CoSe [Cmcm, orthorhombic], under biaxial strain of +2% in the (001) plane | DFT (PBE) | density of states within about 0.4 eV of the Fermi energy: 0.940 states/eV per atom | largest local magnetic moment (spin contribution): 0.981 μ_B | energy difference ΔE with respect to the unstrained lattice: 5.446 meV atom⁻¹ | average in-plane normal stress (+ tensile, − compressive): 3.188 GPa
ordered In<sub>0.5</sub>Ga<sub>0.5</sub>S<sub>0.5</sub>Se<sub>0.5</sub>, sheet, in-plane uniaxial ε = +1.2%, ⊥ shortest lattice translation | DFT (PBE) | mean nearest-neighbour distance: 2.532 Å | thickness between the outermost atoms: 5.030 Å | d<sub>min</sub>(S–first shell): 2.438 Å | longest S–X distance (X = first-shell neighbor): 2.452 Å | in-plane transverse strain: -0.270 %
rock salt NSc | AM05 | atomic volume: 11.2 Å3/atom [experiment: volume = 11.46 Å³/atom (diffraction)]
C<sub>3</sub>N<sub>5</sub>Zr<sub>8</sub> [C2/m, monoclinic], C2/m-type order, 29% pairs of dissimilar atoms | DFT (PBEsol) | enthalpy of formation: -1.58 eV atom⁻¹
A15 Cr<sub>3</sub>Pt, initial space group P42/mmc | DFT (PBEsol) | enthalpy of formation: -0.02 eV atom⁻¹
ordered Sn<sub>0.5</sub>Ge<sub>0.5</sub> [Cm, monoclinic], under biaxial strain of +0.5% in the (001) plane | DFT (r2SCAN) | density of states within about 0.2 eV of the Fermi energy: 0.399 states/eV per atom
ZnGeN2 [R-3m], +1.5% biaxial strain in the (10-10) plane, other dimensions held | PET-OMAD-S (machine-learned potential) (remark: without LO-TO splitting) | highest Γ-point phonon frequency: 593 cm⁻¹ [experiment: unstrained ZnGeN2 (Pna21): highest zone-centre phonon = 785.9 cm⁻¹ (single crystal, polarized micro-Raman)]
Ru6PdNiSi4 [Pm], -0.75% biaxial strain in the (001) plane | DFT (PBE) | cell parameter a: 5.251 Å | b: 3.980 Å | c: 7.507 Å | mass per unit volume: 9.354 g/cc | mean nearest-neighbour distance: 2.436 Å | d<sub>min</sub>(Ni–first shell): 2.467 Å